crystal & symmetry & functional & volume [Å³/atom] & lab value \\
\hline
S & P3_221, no. 154 & DFT (r2SCAN) & 26.9 & S (Fddd): volume = 25.52 Å³/atom (diffraction) \\